crystal, symmetry, experiment, functional, remark, result
tetragonal SiU₃, -, volume 19.77 Å³/atom (diffraction), PBEsol, -, volume 18.4 Å³ per atom
Mn5Pd, P-62m, -, PBEsol, without LO-TO splitting, top zone-centre optical mode 287 cm^-1
CrFe₅Ni, "R3m, #160", -, PBEsol, -, magnetic moment 0.75 μB/atom
MnNb₂O₆, "P4₂/mnm, #136", -, PBEsol+DMFT, -, largest local d moment surviving at long times in the paramagnet 4.789 μB; max. d-shell μ_inst 4.812 μB